Simulation summary

crystal	space group	case	experimental value	theory	remark	mean atomic volume [Å³/atom]
AlAg	No. 166	(0001)-plane biaxial strain: +2.4%	-	PET-OMAD-S (machine-learned potential)	-	16.7
rock-salt thulium monophosphide	-	-	-	PBEsol	not the ground state	21.2
TaVO4	No. 119	(110)-plane biaxial strain: -3%	-	PBEsol	-	11.7
Al4Ga2PNAs4	C222	-	-	SevenNet-0 (machine-learned potential)	-	20.3
Ga2AgCuSe4	No. 82	-	-	SevenNet-l3i5 (machine-learned potential)	-	24.2
TlSe (thallium monoselenide)	No. 194	(0001)-plane biaxial strain: +0.5%	unstrained TlSe (I4/mcm): volume = 28.02 Å³/atom (diffraction)	r²SCAN	-	33.5
ordered In1.5Al0.5NP	No. 35	-	-	PBEsol	-	18.8
C	Fd-3m	-1% biaxial strain in the (001) plane	unstrained C (Fd-3m): volume = 5.67 Å³/atom (323 K, diffraction)	CHGNet 0.3.0 (machine-learned potential)	-	5.6